First-principles data

- SnGeSi₅C₅ (Cm), +2% equibiaxial strain in (001): optB86b-vdW calculated band-gap energy 0.0 eV
- ScTaSe2Te2 (P3m1): LDA (VWN) calculated band-gap energy 0.0 eV
- AlBP₂ (R3m): PW91 calculated band-gap energy 0.6 eV
- CuAu-I Al₀.₅Ga₀.₅As, uniaxial strain ∥ [100]: +1%, transverse dimensions constant: GW (G₀W₀@PBE) calculated band-gap energy 1.8 eV
- SnSi2O6 (C222): optB88-vdW calculated band-gap energy 3.3 eV
- Ni₃AgCu₂Sn₂ (Cmmm), +1.6% equibiaxial strain in (100): revPBE calculated band-gap energy 0.0 eV
- FeCo₂Ni (Cmmm), -0.5% equibiaxial strain in (001): DFT-LDA calculated band-gap energy 0.0 eV
- MoGe2C3 (P63mc), on the lattice of MoSi2C3: r²SCAN calculated band-gap energy 0.0 eV
- Pd₃Ir (C2/c), keeping the Pd₃Ni lattice: LAK calculated band-gap energy 0.0 eV
- LiBaBi (P-62m): HSE06@PBE calculated band-gap energy 1.0 eV
- A15 trichromium silicide, -2% equibiaxial strain in (110): SCAN calculated band-gap energy 0.0 eV; vs lab value: unstrained Cr3Si (A15, Pm-3n): band gap = 0 eV (metallic, no gap)
- Ge3SiO8 (P2/m), +0.8% biaxial strain in the (010) plane: GW (G₀W₀@PBE) calculated band-gap energy 4.2 eV
- rhombohedral LAO: GGA-PBE calculated band-gap energy 4.0 eV; vs lab value: band gap = 5.6 eV (perovskite)
- Ga₃P₂As (Cm), ordered Imm2 structure: HSE06@PBE calculated band-gap energy 2.1 eV
- ordered AlP₀.₅As₀.₅ (R3m), keeping the Ga₂PAs lattice: MS2 calculated band-gap energy 1.7 eV
- SZO (SrZrO₃) (P4mm), external pressure of 3 GPa: GW (G₀W₀@PBE) calculated band-gap energy 5.0 eV
- Ca₃AsBr₃ (Pm-3m): PBE0@PBE calculated band-gap energy 3.3 eV
- M'-type yttrium tantalate, +1.2% equibiaxial strain in (010): HSE06@PBE calculated band-gap energy 5.9 eV; vs lab value: YTaO4 (P2/c): optical gap = 5.1 eV (at an unstated temperature, from absorption and luminescence, on a powder)
- ordered Ga₀.₅Al₀.₅As₀.₅Sb₀.₅ (Pmm2): r2SCAN+D3(BJ) calculated band-gap energy 0.5 eV
- aluminium tantalate (AlTaO₄) (Cmc2₁), external pressure of 5 GPa: r2SCAN+rVV10 calculated band-gap energy 3.5 eV
- ordered AlTe₀.₂₅Se₀.₂₅S₀.₅ (P3m1): DFT-LDA calculated band-gap energy 0.2 eV
- Ba₂HfNbO₆ (P4/mmm): GGA-PBEsol calculated band-gap energy 0.0 eV
- EuBi₃ (P4/mmm), -0.75% equibiaxial strain in (001): GGA-PBEsol calculated band-gap energy 0.0 eV
- WMoS2Se2 (P3m1), -3% biaxial strain in the (0001) plane: HSE calculated band-gap energy 1.3 eV; vs lab value: WMoS2Se2 (alloy, P63/mmc): optical gap = 1.74 eV (nanostructure, UV-Vis absorbance)